At the r2SCAN+SOC level, the (111) surface of Ra2Sn in Fm-3m (19.6 Å film) shows an electron affinity χ of 1.9 eV.
According to GGA-PBEsol, a neutral missing aluminum atom (VAl) (4-fold site) in Hf2TiRh2NiAl3 in Amm2 (calculated in a cell of 27 atoms) has a N(E) within ~0.4 eV of E_F of 0.577 states/eV per atom.
At the HSE level, Rb4K2AsP in C2/m shows an average bond length from As to its 11 closest atoms of 3.676 Å and an average bond length from P to its 11 closest atoms of 3.645 Å.
According to MS-B86bl, a neutral missing palladium atom (VPd) in Pd3In in P63/mmc (calculated in a cell of 24 atoms) has a N(E) within ~0.4 eV of E_F of 0.757 states/eV per atom.
At the HSE level, the (100) surface of FrNaH2 in P4/nmm (18.0 Å film) shows a calculated energy band gap of 3.3 eV.
According to r2SCAN+rVV10, a neutral Mo vacancy in SrMoF6 in Fm-3m (32-atom cell) (remark: doubtful: the average over energy may be far from the value at the Fermi level itself, and can even change the other way) has a N(E) within ~0.4 eV of E_F of 0.394 states/eV per atom.
At the BEEF-vdW level, La3RhIn4 in Im-3m shows a N(E) within ~0.4 eV of E_F of 1.161 states/eV per atom and a highest Gamma-point phonon wavenumber of the calculated cell of 149.0 cm⁻¹.
According to GGA-PBEsol, the (110) Ba2Hf3O8 surface in C2/m (11.4 Å thin film) has a valence band maximum below the vacuum level of 5.0 eV.
According to GGA-PBEsol, Hf4IrAs in P4/mcc has a N(E) within ~0.4 eV of E_F of 0.829 states/eV per atom.
At the MACE-MPA-0 (machine-learned potential) level, Se substituting for S in Ba2SH2 in P-3m1 (1 in 6) shows a substitution energy of 0.1 eV.
According to SOGGA11, a neutral missing manganese atom (VMn) (site 2 of 2) in Rb2Mn3S4 in Ibam (calculated in a cell of 36 atoms) (remark: not the ground state) has a calculated largest eigenvalue gap in the neighborhood of the Fermi level of 0.377 eV and a calculated energy gap between occupied and unoccupied states of 0.000 eV.
According to r²SCAN, the (11-20) La3BiS2 surface in P-3m1 (4.3 Å thin film) (remark: doubtful) has a N(E) within ~0.2 eV of E_F of 0.737 states/eV per atom.
At the GGA-PBEsol level, Li2WO4(IV) shows a volume per atom of 10 A^3/atom. When it is measured, the volume is 10.36 Å³/atom (diffraction).
At the HSE level, the (11-20) Sn3Ge4C surface in P3m1 (6.1 Å thin film) (remark: doubtful) shows a N(E) within ~0.2 eV of E_F of 0.180 states/eV per atom.
At the B1WC level, B substituting for Al in Ga3Al2Sb5 in C2 (1 in 8) shows a calculated largest eigenvalue gap in the neighborhood of the Fermi level of 1.495 eV and a calculated energy gap between occupied and unoccupied states of 1.495 eV. In experiments on Al0.4Ga0.6Sb (alloy, F-43m), the band gap is 1.16 eV (300 K, cast ingot, p-type 8.6e17 to 2.8e18 cm-3, optical).
At the r2SCAN+SOC level, zinc replacing arsenic (ZnAs) in Cu3AsS4 in P-43m (1 of 8 replaced) shows a substitution energy of -1.3 eV.
According to DSH, a neutral missing oxygen atom (VO) (site 2 of 8) in SrUSe2O8 in P-1 (calculated in a cell of 24 atoms) (remark: doubtful) has a calculated largest eigenvalue gap in the neighborhood of the Fermi level of 3.675 eV.
At the GGA-PBEsol level, a neutral Y vacancy (next to 2 Ni and 5 Pt) in Y3Pt2Ni in P21/m (24-atom cell) shows a N(E) within ~0.4 eV of E_F of 0.622 states/eV per atom.
According to MS1, the (001) HfTi2Sb surface in Cmcm (7.8 Å thin film) has a N(E) within ~0.2 eV of E_F of 1.225 states/eV per atom.
According to GGA-PBEsol, a neutral missing oxygen atom (VO) (site 2 of 2) in Zr2O in P-31m (Zr-rich limit, 27-atom supercell) has a formation energy E_f of -0.2 eV.
According to r²SCAN, Ag3Al in P-6m2 has a unit cell dimension a of 2.908 Å, a c-axis lattice parameter of 9.150 Å, a crystallographic density D_x of 8.688 g/cm^3, a mean nearest-neighbor separation of 2.793 Å and a shortest interatomic distance of 2.755 Å. In the lab, Ag3Al (Mn type (cP20), P4332) shows a density of 8.7 g/cm³.
At the GGA-PBEsol level, the (110) AlN surface in P42/mnm (16.8 Å thin film) shows a calculated lowest direct bandgap of 2.542 eV. In the lab, AlN (F-43m) shows a smallest direct gap of 5.93 eV (film, spectroscopic ellipsometry).
At the GGA-PBEsol level, a neutral Ru-on-Al antisite (13-fold site) in RuGa2Al6 in P31m (27-atom cell) shows a N(E) within ~0.4 eV of E_F of 0.372 states/eV per atom.
According to GGA-PBEsol, La2Ni2AsP in P-6m2 has a N(E) within ~0.4 eV of E_F of 0.544 states/eV per atom.
According to BEEF-vdW, a neutral missing palladium atom (VPd) in Ca3Pd2Ag7 in C2/m (calculated in a cell of 36 atoms) has a N(E) within ~0.4 eV of E_F of 0.416 states/eV per atom.
According to r2SCAN+rVV10, the (110) NbVRu2 surface in P4/mmm (8.2 Å thin film) has a specific surface energy of 3.1 J m⁻².
According to SevenNet-l3i5 (machine-learned potential), a neutral ruthenium-on-rhodium antisite (RuRh) (next to 2 Pt, 6 Rh and 4 Ru) in Ru5Rh4Pt in Pm (40-atom simulation cell, with respect to the elemental phases) has a formation energy E_f of -0.1 eV.
According to BLYP, the (110) surface of Ti2V2Ir in I4/mmm (8.6 Å film) has a N(E) within ~0.2 eV of E_F of 1.032 states/eV per atom.
At the r²SCAN level, a neutral missing carbon atom (VC) in Ti3SnC in Cmcm (calculated in a cell of 30 atoms) shows a N(E) within ~0.4 eV of E_F of 0.743 states/eV per atom.
At the TPSS level, K2PtIBr3 in Amm2 (remark: doubtful: it includes the strain energy of another functional's geometry) shows a formation energy referenced to the P4/mmm phases of K2PtBr4 and K2PtI4 of 1.855 meV/atom.
At the r²SCAN level, the (11-20) surface of Zr10Ga6N in P-31m (8.1 Å film) shows a N(E) within ~0.2 eV of E_F of 0.991 states/eV per atom.
At the PET-OMat-S (machine-learned potential) level, a neutral arsenic interstitial (As_{i}) in LaY5As6 in C2/m (36-atom simulation cell, with respect to the elemental phases) shows a formation energy E_f of 2.8 eV.